DFT results

wurtzite boron monoarsenide (P63mc, #186) by PET-OMAD-S (machine-learned potential) → G_Hill 106.5 GPa, VRH-averaged elastic modulus E 255.0 GPa, highest Γ-point phonon frequency of the simulation cell 711.4 cm^-1, Poisson's ratio from the Hill-averaged bulk and shear moduli 0.197, longitudinal acoustic velocity (polycrystalline average) 7.359 km/s, polycrystalline transverse sound velocity 4.520 km/s; vs lab value: BAs (cubic, F-43m): shear modulus = 128 GPa, Young's modulus = 388 GPa (single crystal), Poisson's ratio = 0.22
HgCd3S3Se (P3m1, #156) by Stillinger-Weber (force field) → G_Hill 34.10 GPa, VRH-averaged elastic modulus E 86.19 GPa, C11 108.6 GPa, C12 38.86 GPa, C13 34.83 GPa, C33 113.2 GPa
La2CuGeAl6 (P4mm, #99) by PET-OMat-S (machine-learned potential) → G_Hill 33.69 GPa, VRH-averaged elastic modulus E 87.76 GPa, C11 115.2 GPa, C12 47.59 GPa, C13 55.56 GPa, C33 119.3 GPa
GdGeO (C2/m, #12) by DFT-PBEsol → G_Hill 62.78 GPa, VRH-averaged elastic modulus E 155.9 GPa, highest Γ-point phonon frequency of the simulation cell 471.2 cm^-1, max. atomic spin moment ms 6.808 μB, Poisson's ratio from the Hill-averaged bulk and shear moduli 0.242, longitudinal acoustic velocity (polycrystalline average) 4.918 km/s
aluminium nitride (F-43m, #216) by DFT-PBEsol → G_Hill 119.7 GPa, VRH-averaged elastic modulus E 299.8 GPa, C11 288.4 GPa, C12 158.9 GPa, C44 180.4 GPa, highest Γ-point phonon frequency of the simulation cell 703.7 cm^-1; vs lab value: AlN (P63mc): shear modulus = 130 GPa (polycrystal, ultrasonic), Young's modulus = 330 GPa (substrate ceramic)
Sn6SiO8 (F-43m, #216) by rVV10 → G_Hill 21.20 GPa, VRH-averaged elastic modulus E 54.32 GPa, C11 60.11 GPa, C12 32.02 GPa, C44 27.94 GPa, Poisson's ratio from the Hill-averaged bulk and shear moduli 0.281
Ba3S2Te (P-3m1, #164) by PET-OMAD-S+D3(BJ) (machine-learned potential) → G_Hill 23.76 GPa, VRH-averaged elastic modulus E 60.26 GPa, C11 73.24 GPa, C12 24.39 GPa, C13 33.38 GPa, C33 61.21 GPa
Al4InAs2Sb3 (Cm, #8) by PET-OMAD-S+D3(BJ) (machine-learned potential) → G_Hill 27.06 GPa, VRH-averaged elastic modulus E 70.32 GPa, Poisson's ratio from the Hill-averaged bulk and shear moduli 0.299, HV (empirical estimate) 4.086 GPa, longitudinal acoustic velocity (polycrystalline average) 4.516 km/s, polycrystalline transverse sound velocity 2.417 km/s
Al6Pt4RhIr (I4/mmm, #139) by PET-OMat-S (machine-learned potential) → G_Hill 52.37 GPa, VRH-averaged elastic modulus E 141.3 GPa, C11 248.3 GPa, C12 112.1 GPa, C13 140.0 GPa, C33 159.4 GPa
Bi2TeO6 (Ccce) by MACE-MPA-0 (machine-learned potential) → G_Hill 33.96 GPa, VRH-averaged elastic modulus E 92.96 GPa, Poisson's ratio from the Hill-averaged bulk and shear moduli 0.369, longitudinal acoustic velocity (polycrystalline average) 4.539 km/s, polycrystalline transverse sound velocity 2.070 km/s, Debye temperature from elastic constants 282.1 K
TiHgCu2Te4 (I-42m, #121) by PET-OMAD-S (machine-learned potential) → G_Hill 8.55 GPa, VRH-averaged elastic modulus E 24.33 GPa, C11 59.29 GPa, C12 48.54 GPa, C13 49.85 GPa, C33 64.94 GPa
Ga5In2P3As4 (R3m, #160) by PET-OMAD-S (machine-learned potential) → G_Hill 33.84 GPa, VRH-averaged elastic modulus E 86.60 GPa, C11 116.5 GPa, C12 42.79 GPa, C13 35.03 GPa, C33 130.1 GPa
Ag3Cu (I4/mmm) by EAM (force field) → G_Hill 35.79 GPa, VRH-averaged elastic modulus E 97.49 GPa, C11 142.0 GPa, C12 108.5 GPa, C13 103.6 GPa, C33 144.2 GPa
ZnCd4In2S8 (I-4m2) by PET-OMAD-S (machine-learned potential) → G_Hill 18.90 GPa, VRH-averaged elastic modulus E 49.88 GPa, C11 73.04 GPa, C12 23.36 GPa, C13 40.09 GPa, C33 62.78 GPa
LuFClI (R3m, #160) by SevenNet-l3i5+D3(BJ) (machine-learned potential) → G_Hill 10.92 GPa, VRH-averaged elastic modulus E 28.86 GPa, C11 88.28 GPa, C12 52.04 GPa, C13 3.15 GPa, C33 23.29 GPa
Ta3Ge4Si2 (C222, #21) by PET-MAD-S 1.6 (machine-learned potential) → G_Hill 124.8 GPa, VRH-averaged elastic modulus E 292.2 GPa, Poisson's ratio from the Hill-averaged bulk and shear moduli 0.170, longitudinal acoustic velocity (polycrystalline average) 5.420 km/s, polycrystalline transverse sound velocity 3.417 km/s, Debye temperature from elastic constants 450.5 K
Pb2ZnMgAs4 (I-4, #82) by DFT-PBEsol → G_Hill 20.77 GPa, VRH-averaged elastic modulus E 54.71 GPa, C11 65.29 GPa, C12 41.53 GPa, C13 40.84 GPa, C33 71.76 GPa
Cu2TiGe (P4/mmm, #123) by SevenNet-l3i5 (machine-learned potential) → G_Hill 43.07 GPa, VRH-averaged elastic modulus E 116.0 GPa, C11 177.6 GPa, C12 131.4 GPa, C13 95.54 GPa, C33 151.4 GPa
Zr2SnS2Se4 (P3m1) by rVV10 → G_Hill 20.92 GPa, VRH-averaged elastic modulus E 52.60 GPa, C11 108.8 GPa, C12 27.23 GPa, C13 13.51 GPa
Mg2CaAsP (P3m1, #156), (1+1) SL by PET-MAD-S 1.6 (machine-learned potential) → G_Hill 42.70 GPa, VRH-averaged elastic modulus E 101.2 GPa, highest Γ-point phonon frequency of the simulation cell 312.6 cm^-1, Poisson's ratio from the Hill-averaged bulk and shear moduli 0.185, longitudinal acoustic velocity (polycrystalline average) 6.188 km/s, polycrystalline transverse sound velocity 3.848 km/s
Sn2Cu2Ba (C2/m, #12) by PET-MAD-S 1.6 (machine-learned potential) → G_Hill 27.30 GPa, VRH-averaged elastic modulus E 67.42 GPa, Poisson's ratio from the Hill-averaged bulk and shear moduli 0.235, longitudinal acoustic velocity (polycrystalline average) 3.410 km/s, polycrystalline transverse sound velocity 2.008 km/s, Debye temperature from elastic constants 227.8 K
potassium azide (R-3m, #166) by PET-OMat-S (machine-learned potential) → G_Hill 4.89 GPa, VRH-averaged elastic modulus E 13.35 GPa, Poisson's ratio from the Hill-averaged bulk and shear moduli 0.364, longitudinal acoustic velocity (polycrystalline average) 3.807 km/s, polycrystalline transverse sound velocity 1.759 km/s, Debye temperature from elastic constants 212.9 K
PtAgNaCl6 (P312, #149) by DFT-PBEsol → G_Hill 4.80 GPa, VRH-averaged elastic modulus E 13.30 GPa, C11 36.73 GPa, C12 25.04 GPa, C13 10.59 GPa
Bi4Mg2SrBa2 (C2/m, #12) by PET-OMAD-S (machine-learned potential) → G_Hill 17.29 GPa, VRH-averaged elastic modulus E 42.81 GPa, Poisson's ratio from the Hill-averaged bulk and shear moduli 0.238, longitudinal acoustic velocity (polycrystalline average) 2.743 km/s, polycrystalline transverse sound velocity 1.609 km/s, Debye temperature from elastic constants 163.2 K
HgCd4Se5 (I-4m2, #119) by PET-OMat-S (machine-learned potential) → G_Hill 14.83 GPa, VRH-averaged elastic modulus E 39.95 GPa, C11 68.19 GPa, C12 24.91 GPa, C13 37.87 GPa, C33 54.69 GPa
GaFeMg (I4mm, #107) by SevenNet-0 (machine-learned potential) (remark: not the ground state) → G_Hill 30.63 GPa, VRH-averaged elastic modulus E 80.75 GPa, C11 85.07 GPa, C12 73.94 GPa, C13 58.45 GPa, C33 115.5 GPa
Al4YSr (I-4m2, #119) by SevenNet-0 (machine-learned potential) → G_Hill 17.55 GPa, VRH-averaged elastic modulus E 47.20 GPa, C11 61.62 GPa, C12 41.19 GPa, C13 41.31 GPa, C33 92.34 GPa
RhTi2Si2 (P4/mbm, #127) by PET-OMat-S (machine-learned potential) → G_Hill 103.8 GPa, VRH-averaged elastic modulus E 258.2 GPa, C11 325.2 GPa, C12 124.5 GPa, C13 102.8 GPa, C33 227.8 GPa
InAl2As2Bi (Pm, #6) by SevenNet-0+D3(BJ) (machine-learned potential) → G_Hill 16.93 GPa, VRH-averaged elastic modulus E 45.92 GPa, Poisson's ratio from the Hill-averaged bulk and shear moduli 0.356, longitudinal acoustic velocity (polycrystalline average) 3.731 km/s, polycrystalline transverse sound velocity 1.764 km/s, Debye temperature from elastic constants 197.4 K
Ga6PSb5 (P3m1) by DFT-PBEsol → G_Hill 31.84 GPa, VRH-averaged elastic modulus E 79.99 GPa, C11 100.1 GPa, C12 37.29 GPa, C13 23.92 GPa, C33 121.8 GPa
CdHgZnTe3 (Imm2) by DFT-PBEsol → G_Hill 16.54 GPa, VRH-averaged elastic modulus E 44.11 GPa, Poisson's ratio from the Hill-averaged bulk and shear moduli 0.334, longitudinal acoustic velocity (polycrystalline average) 3.177 km/s, polycrystalline transverse sound velocity 1.587 km/s
Ti7ZrC2N2 (Imm2, #44) by PET-MAD-S 1.6 (machine-learned potential) → G_Hill 87.29 GPa, VRH-averaged elastic modulus E 226.8 GPa, highest Γ-point phonon frequency of the simulation cell 653.1 cm^-1, E_mix (ref. Zr4CN and Ti4CN, both Cmmm) 24.51 meV per atom, Poisson's ratio from the Hill-averaged bulk and shear moduli 0.299, longitudinal acoustic velocity (polycrystalline average) 7.782 km/s